Computed values

BEEF-vdW predicts that the (0001) surface of Cu3Pd (P63/mmc) (8.4 Å film) has a work function φ of 5.0 eV.
rVV10 gives I at the S position (site 1 of 3) in Ga4S3Te (Cm) (1 in 12) a substitution energy of 1.3 eV.
r²SCAN+D3(BJ) gives the (11-20) surface of N4Ta3V (P-6m2) (4.3 Å film) a work function φ of 4.1 eV.
LDA predicts that P at the Ge position (site 1 of 5) in CGe5Si3Sn3 (Cm) (1 in 15) (remark: doubtful: it includes the strain energy of another functional's geometry) has a substitution energy of 0.0 eV.
r²SCAN predicts that the (010) surface of double perovskite Ca2CoO6Te (11.2 Å film) has a VBM depth below vacuum of 5.5 eV.
r²SCAN gives a neutral Na interstitial in Rb3NaRu2O8 (P-3m1) (28-atom cell) a max. displacement of host atoms of 1.443 Å.
mBEEF predicts that a neutral Sc-on-Al antisite in AlMg4Sc5 (P4/mmm) (40-atom cell) has a density of states N(E) averaged over approximately EF ± 0.4 eV of 0.955 states/eV per atom.
GGA-PBEsol predicts that CN7Zr8 (P4/mmm) has a density of states N(E) averaged over approximately EF ± 0.4 eV of 0.301 states/eV per atom.
GGA-PBEsol gives a neutral vacant Cl site in a sheet of AgBrCl (36-atom cell) a density of states N(E) averaged over approximately EF ± 0.4 eV of 0.733 states/eV per atom.
HSE predicts that K4NiO4 (C2/m) has a maximum site-projected spin moment of 1.027 μ_B.
r²SCAN gives Cu at the Pd position (site 2 of 3) in Pd12Sr (Immm) (1 in 24) a substitution energy of -0.1 eV.
GGA-PBEsol gives the (010) surface of NbO4Sc (C2/c) (5.2 Å film) (remark: doubtful: the cells may differ in a second way, such as a distortion that only some of them made, so their differences needn't come from the stated change) a VBM depth below vacuum of 6.6 eV.
HSE12 gives the (010) surface of BaGaO5Ta (C2/c) (9.4 Å film) (remark: doubtful: it includes the strain energy of another functional's geometry) an E_surf of 2.2 J m-2.
GFN1-xTB (tight binding) predicts that P at the Si position (site 1 of 10) in C2GeSi13 (Cm) (1 in 26) has a density of states N(E) averaged over approximately EF ± 0.4 eV of 0.164 states/eV per atom.
rSCAN predicts that Ag substituting for Au in AuNiSb (F-43m) (1 in 8) (remark: doubtful: it includes the strain energy of another functional's geometry) has a substitution energy of 0.1 eV.
r²SCAN predicts that B at the S position (site 2 of 3) in S8V5 (C2/m) (1 in 16) has a lattice parameter a of 11.39 Å, a b-axis length of 6.675 Å, a unit-cell parameter c of 7.966 Å, an average distance from the impurity site to the 3 nearest atoms of 2.010 Å and a relative change in volume per atom of -0.526 %.
HSE predicts that Fe3InPbSn (Amm2) has a magnetic moment per atom of 1.4 μB/atom.
r²SCAN gives the (001) surface of RhV (P2/m) (6.5 Å film) a work function φ of 4.8 eV.
GGA-PBEsol predicts that the (110) surface of Fe4NiPt3 (P4/mmm) (3.8 Å film) has an E_surf of 2.5 J m-2.
optB86b-vdW gives fergusonite LuO4Ta (C2/c) a theoretical largest Eg near the Fermi energy of 4.102 eV and a theoretical energy of the lowest unoccupied state relative to the highest occupied state of 4.102 eV.
r²SCAN+D3(BJ)-ATM gives the (10-10) surface of HfMg2Pt3 (P-3m1) (7.9 Å film) a work function φ of 3.9 eV.
BLYP+U predicts that Ni substituting for N in SiN2 (Pa-3) (1 in 32) has a total spin magnetic moment of the cell of 1 μ_B and a maximum site-projected spin moment of 0.517 μ_B.
Measurements on Ga2Se4Zn (defect stannite, I-42m) find a bulk modulus of 47 GPa (powder, 300 K, high-pressure X-ray diffraction). GAM predicts that Ga2Se4Zn (Fd-3m) has a bulk modulus B of 48 GPa.
WC predicts that a (001) film of MoPt2 (about 12 Å thick, with Pd for the outermost Pt) has a theoretical band-gap energy of 0.0 eV.